Computed values

## Ni (Fm-3m)
EAM (force field) results
cell volume per atom: 11 A^3/atom
experimental value: volume 10.94 Å³/atom (293 K, diffraction)

## Pb2HfTiO6 (No. 25), biaxially strained by +1.6% in the (001) plane
PBEsol results
cell volume per atom: 14 A^3/atom

## Ga3As2Sb (No. 156)
PET-OMat-S (machine-learned potential) results
cell volume per atom: 26 A^3/atom

## ordered WSe0.25Te1.75 (No. 6), biaxially strained by +1.5% in the (001) plane
LDA results
cell volume per atom: 24 A^3/atom

## normal spinel magnesium orthostannate, at 2.5 GPa
PET-OMAD-S+D3(BJ) (machine-learned potential) results
cell volume per atom: 11 A^3/atom

## Sr2CaO3 (No. 164)
PBEsol results
cell volume per atom: 16 A^3/atom

## ordered FeS0.25Te0.75 (No. 25)
PBE+D3(BJ) results
cell volume per atom: 19 A^3/atom

## TiVCo2 (No. 25), biaxially strained by +1.2% in the (001) plane
PBE results
cell volume per atom: 13 A^3/atom

## spinel magnesium thioaluminate
PET-MAD-S 1.6 (machine-learned potential) results
cell volume per atom: 19 A^3/atom
experimental value: MgAl2S4 (Pnma): volume 19.10 Å³/atom (diffraction)

## germanium(II) telluride (GeTe) (No. 187)
PBEsol results
cell volume per atom: 26 A^3/atom
experimental value: GeTe (Fm-3m): volume 27.27 Å³/atom (diffraction)

## MnCo (No. 187), ε_[0001] = -1.5%, uniaxial
r2SCAN results
cell volume per atom: 10 A^3/atom

## GeSi2O6 (No. 21)
PET-OMAD-S (machine-learned potential) results
cell volume per atom: 15 A^3/atom

## Hg4S2SeTe (No. 156), P3m1 ordering, 20% unlike pairs
PBE+D3 results
cell volume per atom: 30 A^3/atom

## LiSbO2 (No. 156), at 1 GPa
PBE+D3 results
cell volume per atom: 15 A^3/atom

## NbWTi2O8 (No. 71), ε_[100] = +1.5%, uniaxial
vdW-DF-cx results
cell volume per atom: 11 A^3/atom

## indium monoarsenide (InAs) (No. 63)
PBE+D3 results
cell volume per atom: 24 A^3/atom
experimental value: InAs (F-43m): volume 27.79 Å³/atom (diffraction)